Task: estimate the GGA-PBEsol result for orthorhombic ordered LiTa₀.₅Nb₀.₅O₃ (space group Amm2) (biaxial ε_∥ = +4.5%, (100) plane) (remark: doubtful).
Answer: hole effective mass m_h* harmonically averaged over directions 4.146 m₀

Q: What does SCAN give for rock-salt magnesium monoxide (biaxial ε_∥ = +2.4%, (001) plane)?
A: The V/N is 9.6 Å^3/atom.
As measured, unstrained MgO (Fm-3m) has a volume of 9.34 Å³/atom (296 K, diffraction).

Q: What does HSE06@PBE give for tetragonal Ga₂AlN₃ (space group I-4m2)?
A: The calculated VBM–CBM gap is 3.77 eV.
When Ga2AlN3 (alloy, P63mc) is measured, the band gap is 4.09 eV (film, photoluminescence peak).

Q: What does r²SCAN give for cubic tin ditelluride (space group Fd-3m) (biaxial ε_∥ = +1.5%, (001) plane) (remark: doubtful: it includes the strain energy of another functional's geometry)?
A: The energy relative to the unstrained structure is -8.819 meV atom⁻¹.

Q: What does GGA-PBEsol give for rhombohedral ordered In₀.₄Ga₀.₆N (space group R3m)?
A: The V/N is 13.0 Å^3/atom.

Q: What does r²SCAN give for monoclinic ordered Sn₁.₅Ge₁.₅N₄ (space group C2) (uniaxial [100] strain of +1%, laterally clamped)?
A: The energy relative to the unstrained structure is 0.849 meV atom⁻¹ and the axial stress under uniaxial loading (tensile positive) is 2.588 GPa.

Task: estimate the WC result for hexagonal MnTaN₂ (space group P-6m2) (remark: not the ground state).
Answer: net magnetic moment μ 0.50 μB/atom

Task: estimate the rev-vdW-DF2 result for 2H-WTe2 (space group P63/mmc).
Answer: avg. NN distance r_NN 2.737 Å, cell length a 3.536 Å, lattice parameter c 14.12 Å and average Te-site bond length (3 nearest neighbors) 2.737 Å